First-principles data

At the GW (G0W0 from r2SCAN) level, a neutral oxygen vacancy (next to 1 Cd and 5 Mg) in orthorhombic Mg3Cd4ZnO8 (Pmm2) (32-atom host supercell) shows a theoretical largest energy gap near the Fermi level of 1.273 eV and a theoretical HOMO-LUMO gap of 1.273 eV.

According to HSE06, a neutral manganese vacancy in monoclinic AgMnO2 (C2/m) (36-atom host supercell) (remark: not the ground state) has a theoretical largest energy gap near the Fermi level of 0.899 eV, a theoretical HOMO-LUMO gap of 0.000 eV, a net spin magnetisation per cell of 29 μB and a maximum local spin moment of 3.820 μB. In experiments on undoped AgMnO2 (C2/m), the band gap is 1.43 eV (powder, indirect optical transition).

At the HSE06 level, wurtzite CdSe (P63mc) shows a theoretical largest energy gap near the Fermi level of 1.565 eV and a theoretical HOMO-LUMO gap of 1.565 eV. In experiments on CdSe (P63mc), the band gap is 1.7 eV (bulk).

According to PBEsol, Ag substituting for Pb (site 2 of 3) in Pb3CdSnTe5 (Cm) (1 in 9) has a theoretical largest energy gap near the Fermi level of 0.432 eV and a theoretical HOMO-LUMO gap of 0.000 eV.

According to r²SCAN, trigonal Pb6SSe2Te3 (P3m1) has a theoretical largest energy gap near the Fermi level of 0.707 eV and a theoretical HOMO-LUMO gap of 0.707 eV.

At the HSE06 level, orthorhombic Bi3InS6 (Cmc21) shows a theoretical largest energy gap near the Fermi level of 2.221 eV and a theoretical HOMO-LUMO gap of 2.221 eV.

According to HSE06+D3(BJ), a neutral astatine vacancy in monoclinic AlSeAt (C2/m) (36-atom host supercell) has a theoretical largest energy gap near the Fermi level of 1.660 eV, a theoretical HOMO-LUMO gap of 1.660 eV, a net spin magnetisation per cell of 1 μB and a maximum local spin moment of 0.223 μB.

At the PBEsol+U level, Cl substituting for F (site 3 of 3) in CaVF5 (C2/c) (1 in 20) shows a theoretical largest energy gap near the Fermi level of 1.786 eV and a theoretical HOMO-LUMO gap of 1.786 eV.

At the HSE06 level, orthorhombic CdVO3 (Pnma) shows a theoretical largest energy gap near the Fermi level of 2.878 eV, a theoretical HOMO-LUMO gap of 2.878 eV and a maximum local spin moment of 0.783 μB.

At the HSE06 level, monoclinic Cs2BaCd2Se4 (C2/m) shows a theoretical largest energy gap near the Fermi level of 2.382 eV and a theoretical HOMO-LUMO gap of 2.382 eV.

At the BLYP level, C-type Lu2Si2O7 shows a theoretical largest energy gap near the Fermi level of 4.858 eV and a theoretical HOMO-LUMO gap of 4.858 eV. Experiment gives it an optical gap of 7.15 eV (10 K, exciton peak in synchrotron VUV luminescence excitation).

At the r²SCAN level, a chromium-for-indium substitution in chalcopyrite AgInS2 (site fraction 1/10) (remark: doubtful: the run may have ended in a false, metastable or unconverged electronic or spin state) shows a theoretical largest energy gap near the Fermi level of 0.493 eV and a theoretical HOMO-LUMO gap of 0.000 eV. As measured, undoped AgInS2 (chalcopyrite, I-42d) has a band gap of 1.91 eV (300 K, direct, photoconductivity).